{"compound": "monoclinic gold monoselenide (AuSe)", "space_group": "C2/m", "system": "r2SCAN-optimized structure", "method": "AFQMC", "cohesive energy [eV per atom]": 3.10}
{"compound": "body-centered cubic elemental rubidium", "method": "optB88-vdW", "volume [Å³ per atom]": 83.1, "measured": "volume 88.37 Å³/atom (77 K, diffraction)"}
{"compound": "rock-salt caesium fluoride", "method": "r²SCANh", "lattice constant a [Å]": 6.001, "measured": "a = 6.02 Å (NaCl structure, 293 K)"}
{"compound": "orthorhombic Sr2(VO)3(SeO3)5", "space_group": "Pnma", "method": "DFT (LDA)", "lattice constant a [Å]": 16.032, "lattice constant b [Å]": 10.468, "lattice constant c [Å]": 8.895, "measured": "a = 16.921, b = 10.644, c = 9.059 Å (293 K, diffraction, on the paper's own axes)"}
{"compound": "tetragonal Sr2CuO2Br2", "space_group": "I4/mmm", "method": "r²SCAN+D3, with HSE06's ε∞", "static dielectric constant": 8.7}
{"compound": "6H-perovskite Ba3ZnSb2O9", "method": "DFT (LDA)", "volume [Å³ per atom]": 13.7, "measured": "volume 14.29 Å³/atom (diffraction)"}
{"compound": "hexagonal Mn3Sn", "space_group": "P6_3/mmc", "method": "SCAN", "longitudinal speed of sound [km/s]": 3.85, "transverse speed of sound [km/s]": 2.55, "Debye temperature [K]": 330}
{"compound": "hcp rhenium", "method": "revTPSS", "bulk modulus [GPa]": 401, "measured": "bulk modulus 372 GPa (298 K, isothermal)"}
{"compound": "orthorhombic barium manganese tetrafluoride (BaMnF4)", "space_group": "Cmc2_1", "method": "vdW-DF3-opt2, Reuss's bound, as under hydrostatic pressure", "bulk modulus [GPa]": 51}
{"compound": "chalcopyrite zinc silicon diarsenide", "method": "B3LYP", "theoretical band gap [eV]": 1.85, "measured": "band gap 1.7 eV (chalcopyrite, 300 K, direct)"}
{"compound": "monoclinic Zn2Te3O8", "space_group": "C2/c", "method": "DFT-r2SCAN", "formation energy [eV per atom]": -1.28, "measured": "formation enthalpy -1722 kJ/mol (powder, 298.15 K, acid-solution calorimetry in 5 N HCl)"}
{"compound": "Ca3Ga3TaSi2O14", "space_group": "P321", "method": "BEEF-vdW", "elastic constant C33 [GPa]": 200, "elastic constant C44 [GPa]": 24.0, "elastic constant C66 [GPa]": 39.6, "measured": "C33 225.1 GPa (impedance and pulse-echo), C44 41.7 GPa (296 K, at constant electric field), C66 38.3 GPa (4.2 K, ultrasonic pulse-echo)"}
{"compound": "C1b MnPtSn", "method": "r²SCAN+D3", "remark": "D3 may have made this false", "spin moment of Mn [μB]": 4.05, "measured": "ordered moment 3.52 μB (cubic half-Heusler, for Mn, 2 K, powder neutron diffraction)"}
{"compound": "lacunar spinel GaMo4S8", "space_group": "F-43m", "method": "optB88-vdW", "magnetic moment [μB per atom]": 0.08}
{"compound": "CaF2", "space_group": "Fm-3m", "method": "r²SCAN+D3", "isotropic shear modulus [GPa]": 45.3, "isotropic Young's modulus [GPa]": 117, "isotropic Poisson's ratio": 0.289, "elastic constant C11 [GPa]": 175, "elastic constant C12 [GPa]": 50.5, "elastic constant C13 [GPa]": 50.5, "measured": "shear modulus 42 GPa (polycrystal), Young's modulus 111 GPa (polycrystal, conventional grain size), Poisson's ratio 0.28 (polycrystal, hot forged), C11 164 GPa (fluorite, single crystal), C12 43.98 GPa (single crystal, 298 K)"}
{"compound": "hexagonal lutetium manganite (LuMnO3)", "space_group": "P6_3cm", "method": "r²SCAN+D4", "volume [Å³ per atom]": 11.8, "measured": "volume 11.98 Å³/atom (diffraction)"}